MgGeN$_2$ (P3m1)
functional: PET-MAD-S 1.6 (machine-learned potential)
elastic constant C44: 65.74 GPa
Poisson's ratio (Hill average): 0.246
longitudinal speed of sound in a polycrystal: 7.556 km/s
transverse speed of sound in a polycrystal: 4.383 km/s
elastic Debye temperature: 633.4 K

YCrF$_6$ (R-3)
functional: DFT (PBEsol)
remark: without LO-TO splitting
top optical phonon: 641 cm⁻¹

Ca2Au (Cmce)
functional: TPSS
calculated band gap: 0.00 eV

Ba$_3$Lu$_4$O$_9$ (R3)
functional: r2SCAN meta-GGA
remark: without LO-TO splitting
top optical phonon: 685 cm⁻¹

TlBiF$_4$ (R-3m)
functional: r2SCANh
calculated smallest direct gap: 5.075 eV

InSbTe$_3$ (R3m)
functional: r2SCAN+D3(BJ)
lowest optical phonon at the zone centre (negative if imaginary): 36.94 cm⁻¹

Cs$_3$RbN$_6$I$_2$ (P4)
functional: r2SCAN+D3(BJ)
calculated band gap: 4.73 eV

Rb$_2$PbF$_2$Cl$_2$ (I4/mmm)
functional: r2SCAN+rVV10+SOC
hole mass (harmonic mean over directions): 0.597 m_e

Ta$_3$Pd$_2$Zn (P4mm)
functional: DFT (PBEsol)
volume: 15.8 Å³ per atom

Ba2CaTaO6 (C2/m)
functional: DFT-LDA
remark: doubtful: it includes the strain energy of another functional's geometry
energy of formation: -3.15 eV per atom

HgS (P63mc)
functional: DFT (PBEsol)
lowest optical phonon at the zone centre (negative if imaginary): 14.40 cm⁻¹

Nb$_3$N$_5$ (Cmcm)
functional: PBE0+SOC
calculated band gap: 2.44 eV

In$_3$BP$_2$As$_2$ (Amm2)
functional: AM05
remark: doubtful: it includes the strain energy of another functional's geometry
energy of formation: 0.05 eV per atom

MgSc2ZrO (P4/mmm)
functional: HSE06 hybrid DFT
lowest optical phonon at the zone centre (negative if imaginary): 196.1 cm⁻¹

BaSeSO$_6$ (R3), +0.8% equibiaxial strain in (0001)
functional: rVV10
volume: 22.7 Å³ per atom

CdGa$_2$O$_4$ (P-42m), -1.2% equibiaxial strain in (001)
functional: DFT-LDA
calculated band gap: 1.40 eV
measured: unstrained CdGa2O4 (Fd-3m): band gap = 3.5 eV (powder, diffuse reflectance)

CaAl$_2$SiGeO$_8$ (P3)
functional: DFT (PBEsol)
mean electronic relative permittivity: 2.794
long-wavelength refractive index (mean over directions): 1.671
birefringence (extraordinary less ordinary index): 0.001
measured: CaAl2SiGeO8 (phase not stated): refractive index = 1.608 (at 589 nm, least principal value)

Zr$_2$RuZn (P4/mmm)
functional: r2SCAN meta-GGA
energy of formation: -0.49 eV per atom

TaFeAuAl (F-43m)
functional: PBEsol+DMFT
remark: not the ground state
largest lasting moment of a d shell in the paramagnet: 1.605 μB
largest instantaneous moment of a d shell: 2.129 μB

K$_2$NaSb (F-43m)
functional: mBEEF
hole mass (harmonic mean over directions): 0.487 m_e

CaMgTe$_2$ (R-3m)
functional: MACE-MPA-0 (machine-learned potential)
volume: 29.5 Å³ per atom

CaRuO4 (I41/a), -0.5% biaxial strain in the (001) plane
functional: r2SCAN0
calculated smallest direct gap: 3.399 eV
largest spin moment on one atom: 1.190 μB

KTaO$_3$ (R-3)
functional: r2SCAN meta-GGA
density: 5.853 g/cm³
mean distance to the nearest neighbour: 2.075 Å
lattice constant a: 5.440 Å
lattice constant c: 17.81 Å
shortest distance from Ta to another atom: 1.933 Å
measured: KTaO3 (cubic perovskite, Pm-3m): density = 7.012 g/cm³

Y2RuSi (P4/mmm)
functional: DFT (PBEsol)
remark: without LO-TO splitting
top optical phonon: 237 cm⁻¹